- germanium telluride in P6₃/mmc: HSE06 hybrid DFT computed band gap 0.00 eV [experiment: GeTe (amorphous): optical gap 0.7 eV (298 K, Tauc extrapolation, optical absorption)]
- Al₅AsSb₄ in R3m, applied [0001]–[11-20] shear of +0.75%: mBJ computed band gap 1.07 eV
- K₂MnH₅ in P4/mmm: HSE06 hybrid DFT (remark: not the ground state; doubtful) computed band gap 1.28 eV
- LaRu₂SiAs in I4mm, +1% equibiaxial strain in (001): optB88-vdW computed band gap 0.00 eV
- MgSc₂HfO₆ in R-3: HSE06 hybrid DFT computed band gap 6.45 eV
- Mg₃HgS₂Se₂ in Pmm2: mBEEF computed band gap 1.96 eV
- wolframite-type nickel molybdate in P2/c, -2% equibiaxial strain in (001): HSE06 hybrid DFT (remark: not the ground state) computed band gap 2.88 eV [experiment: unstrained NiMoO4 (P2/c): band gap 1.7 eV (polycrystal, 295 K, optical reflectance edge)]
- PbCd4Se5 in I-4: r2SCAN meta-GGA computed band gap 1.75 eV
- Ti₃W₅ in C2: rSCAN computed band gap 0.00 eV
- TaTiWMo in F-43m: HISS computed band gap 0.00 eV
- TiPdP in P-62m: HSE06 hybrid DFT computed band gap 0.00 eV
- ZrRhAuZn in I-4m2: WC computed band gap 0.00 eV